Computed values

r2SCAN + SOC predicts that Nb2O3 (space group C2/c, no. 15) (remark: The undoped crystal's own electrons and holes change the coefficient by 10 μV/K or more up to 10²¹ per cm³ at 300 K, up to 10²¹ at 600 K and up to 10²¹ at 900 K, and the second set's often at heavier doping and lower temperature too. Those values, of which some even have their sign reversed, hang on the overlap, and on giving electrons and holes the same relaxation time. r2SCAN can close a real gap. HSE06 gives these bands no gap) has an intrinsic electrical conductivity in the most conductive direction divided by the relaxation time at 300 K of 150 ×10¹⁸ per Ω m s, an intrinsic electrical conductivity in the most conductive direction divided by the relaxation time at 600 K of 150 ×10¹⁸ per Ω m s, an intrinsic electrical conductivity in the most conductive direction divided by the relaxation time at 900 K of 150 ×10¹⁸ per Ω m s, a σ2/τ (undoped, 300 K) of 43 ×10¹⁸ per Ω m s, a σ2/τ (undoped, 600 K) of 43 ×10¹⁸ per Ω m s and a σ2/τ (undoped, 900 K) of 44 ×10¹⁸ per Ω m s.
r2SCAN+rVV10 predicts that CuGeO3 (space group C2/m) (remark: without LO-TO splitting) has a maximum zone-center phonon frequency (no LO-TO splitting) of 806 cm^-1. Measurements on CuGeO3 (Pmma) find a highest zone-centre phonon of 879 cm⁻¹ (Raman scattering).
r²SCAN predicts that BaGe6N8 (space group Imm2, no. 44) has a C11 of 223 GPa, a C12 of 81.7 GPa, a C13 of 60.9 GPa, a C22 of 250 GPa, a C23 of 65.8 GPa and a C33 of 294 GPa.
HSE06 + SOC predicts that holes in the valence band of K2NaYF6 (space group Fm-3m, no. 225) (remark: The holes are so heavy that they may hop rather than move in bands, which the calculation assumes) has a Seebeck coefficient at 900 K and a carrier concentration of 1e+18 cm⁻³ of 903 μV K⁻¹, a Seebeck coefficient at 900 K and a carrier concentration of 1e+19 cm⁻³ of 704 μV K⁻¹, a Seebeck coefficient at 900 K and a carrier concentration of 1e+20 cm⁻³ of 506 μV K⁻¹ and a Seebeck coefficient at 900 K and a carrier concentration of 1e+21 cm⁻³ of 307 μV K⁻¹.
r²SCAN gives Ga2Al2GeO8 (space group C2/m, no. 12) a pressure coefficient dω/dp of the highest optical phonon of 5.0 cm-1/GPa, a Grüneisen parameter of the highest-frequency mode of 1.02, a minimum mode Grüneisen parameter for frequencies at or above 50 cm-1 of -0.39 and a B of 172 GPa.
r²SCAN gives T′-Pr2CuO4 (space group I4/mmm, no. 139) a 1D u_rms(Pr) at 0 K of 0.032 Å, a 1D u_rms(Cu) at 0 K of 0.039 Å and a 1D u_rms(O) at 0 K of 0.057 Å.
r²SCAN gives Y2BiIrO8 (space group Cmmm) (at 600 K) a median mean free path of heat-carrying phonons of 23 nm, a median group velocity of heat-carrying phonons of 3.2 km s⁻¹ and a median phonon scattering time for heat-carrying modes of 6.3 ps.
HSE06 + SOC gives holes in the valence band of Ca5Si2N6 (space group C2/m, no. 12) a highest power factor normalised by the relaxation time at 300 K of 11 ×10¹⁰ W/(m K² s), a highest power factor normalised by the relaxation time at 600 K of 19 ×10¹⁰ W/(m K² s) and a highest power factor normalised by the relaxation time at 900 K of 21 ×10¹⁰ W/(m K² s).
HSE06 + SOC gives rock-salt PbPo an intrinsic thermopower at 300 K with a scattering rate proportional to the density of states of 26 μV K⁻¹, an intrinsic thermopower at 600 K with a scattering rate proportional to the density of states of 2 μV K⁻¹ and an intrinsic thermopower at 900 K with a scattering rate proportional to the density of states of -10 μV K⁻¹.
r²SCAN gives BaVN2 (space group Cmce, no. 64) (for T = 600 K) a lattice thermal conductivity of 1.9 W m⁻¹ K⁻¹, a κL (isotopically pure) of 1.9 W m⁻¹ K⁻¹, a κL at 100 nm grain size of 1.7 W m⁻¹ K⁻¹, a phonon thermal diffusivity of 0.81 mm²/s, an isochoric heat capacity per unit volume of 2.32 MJ/(m³ K) and a heat-capacity-weighted relative anharmonic linewidth (% of phonon frequency) of 4.3.
r2SCAN + SOC predicts that conduction electrons in orthorhombic La2TiO5 has a Seebeck coefficient at 900 K and a carrier concentration of 1e+18 cm⁻³ of -774 μV K⁻¹, a Seebeck coefficient at 900 K and a carrier concentration of 1e+19 cm⁻³ of -576 μV K⁻¹, a Seebeck coefficient at 900 K and a carrier concentration of 1e+20 cm⁻³ of -378 μV K⁻¹ and a Seebeck coefficient at 900 K and a carrier concentration of 1e+21 cm⁻³ of -186 μV K⁻¹.
r²SCAN gives CuV3O8 (space group P-1) (at 600 K) an intragrain lattice thermal conductivity along a for a grain size of 100 nm of 3.3 W m⁻¹ K⁻¹, an intragranular κ_lat along the b axis (grain size 100 nm) of 3.0 W m⁻¹ K⁻¹ and a phonon thermal conductivity in the c direction inside one 100 nm grain of 2.4 W m⁻¹ K⁻¹.
r2SCAN + SOC predicts that PbUO4 (space group Pbcm, no. 57) has a S (undoped, 900 K) of 770 μV K⁻¹.
r²SCAN predicts that antiferroelectric Pb2MgWO6 has a u_rms(W) along a at 298 K of 0.066 Å, a square root of the b-axis mean-square displacement of W at 298 K of 0.063 Å, a 298 K rms displacement ⟨u_c²⟩^(1/2) of tungsten atoms of 0.066 Å, a u_rms(O) along a at 298 K of 0.095 Å, a square root of the b-axis mean-square displacement of O at 298 K of 0.098 Å and a 298 K rms displacement ⟨u_c²⟩^(1/2) of oxygen atoms of 0.094 Å.
r2SCAN+rVV10 gives ordered CdSn0.5Si0.5As2 (space group I-42m, no. 121) a 298 K rms displacement ⟨u_c²⟩^(1/2) of arsenic atoms of 0.101 Å and an rms displacement of As perpendicular to c at 298 K of 0.109 Å.
r²SCAN gives KEuMo2O8 (space group P-1) (at 300 K) an a-axis lattice thermal conductivity of 1.8 W m⁻¹ K⁻¹, a b-axis lattice thermal conductivity of 1.7 W m⁻¹ K⁻¹ and a lattice part of the thermal conductivity along c of 1.1 W m⁻¹ K⁻¹.